Computed values

formula & space group & case & observed & method & remark & result \\
\hline
SrIn2I4 & C2/m & - & - & HSE06 hybrid DFT & - & formation energy -1.17 eV per atom \\
HfNb2Cr2N5 & R3m & Mo(Cr) defect (site 1 of 2), 1 of 8 replaced & - & r2SCAN meta-GGA & - & largest spin moment on one atom 2.410 μB \\
ScRuIn & P-62m & - & - & r2SCAN meta-GGA & - & volume 18.6 Å³ per atom \\
Hf3ZrTi4As4 & Amm2 & - & - & r2SCAN meta-GGA & - & theoretical band gap 0.00 eV \\
Au2GeBi2 & P-1 & (010) surface, 6.0 Å thin film & - & SevenNet-l3i5 (machine-learned potential) & - & surface energy 0.22 J/m² \\
As2Se3 & C2/m & vanadium atom occupying an As lattice site (3-fold site), 1 of 12 replaced & - & PBEsol+SOC & - & net spin moment of the cell 2.001 μB; largest spin moment on one atom 1.859 μB; largest orbital moment on one atom, in size 0.031 μB \\
VZn3Ga3 & R-3m & Li substituting for Zn, 1 in 12 & - & HSE06 hybrid DFT & - & density of states within about 0.4 eV of the Fermi level 0.224 states/eV per atom \\
TiO2 & P6222 & - & TiO2 (phase not stated): formation enthalpy = -938 kJ/mol & DFT (PBEsol) & - & formation energy -3.04 eV per atom \\
BaIn2O4 & P21/m & Tl substituting for In (site 1 of 2), 1 in 8 & undoped BaIn2O4 (monoclinic, P21/c): band gap = 2.8 eV (powder, diffuse reflectance) & PBE0 & - & theoretical widest gap near the Fermi level 3.961 eV; theoretical gap between filled and empty levels 3.961 eV \\
Ga7P4As3 & Imm2 & Al(Ga) defect (next to 3 As and 1 P), 1 of 14 replaced & - & HSE06 hybrid DFT & doubtful: it includes the strain energy of another functional's geometry & substitution energy -0.34 eV \\
MoRu6Al5 & Immm & - & - & r2SCAN+D3(BJ) & - & volume 13.3 Å³ per atom \\
CoPbO6At & P312 & - & - & HSE06 hybrid DFT & doubtful & theoretical widest gap near the Fermi level 1.232 eV \\
Rh2Pd3 & R-3m & (0001) surface, 11.1 Å film & - & mBEEF & - & density of states within about 0.2 eV of the Fermi level 2.149 states/eV per atom \\
chalcopyrite CuAlS2 & - & Te(Cu) defect, 1 of 8 replaced & - & SCAN+rVV10 & doubtful: it includes the strain energy of another functional's geometry & substitution energy 3.49 eV \\
Sr4Sn2Bi5 & P-1 & neutral Sn vacancy, 33-atom cell, from the pure elements & - & r2SCAN meta-GGA & - & formation energy 0.43 eV \\
CrAl & P4/nmm & (101) surface, 10.6 Å film & - & PET-OMat-S (machine-learned potential) & - & surface energy 2.30 J/m² \\
Mg5Si3 & Fmmm & As substituting for Si (5-fold site), 1 in 12 & - & PET-MAD-S 1.6 (machine-learned potential) & - & substitution energy -0.92 eV \\
Zr2NiZn3 & - & (10-10) film, thickness ≈ 9 Å, indices referred to the ordered cell, Hg substituted for the outermost Zn & - & DFT (PBEsol) & - & mean distance to the nearest neighbour 2.649 Å; height between the outermost atoms 8.048 Å; distance from a replaced site to the nearest atom of the rest of the film 2.779 Å \\
Hf2Zr2S7Te & Pm & - & - & r2SCAN+D3(BJ) & - & lattice constant a 6.387 Å; lattice constant b 3.679 Å; lattice constant c 12.16 Å \\
In2Si2O7 & C2/m & Ru substituting for In, 1 in 6 & - & vdW-DF & - & theoretical gap between filled and empty levels 0.144 eV \\
GeTe2 & C2/c & (001) surface, 14.4 Å thin film & - & r2SCAN meta-GGA & - & surface energy 0.41 J/m² \\
Au8InSn2 & C2/m & (100) surface, 7.4 Å thin film & - & DFT (PBEsol) & - & density of states within about 0.2 eV of the Fermi level 0.390 states/eV per atom \\
ZrTiSi & P4/nmm & (100) surface, 9.4 Å thin film & - & DFT-LDA & - & density of states within about 0.2 eV of the Fermi level 1.207 states/eV per atom \\
ReSTe & F-43m & W(Re) defect, 1 of 16 replaced & - & TASK & - & theoretical widest gap near the Fermi level 0.297 eV; theoretical gap between filled and empty levels 0.000 eV \\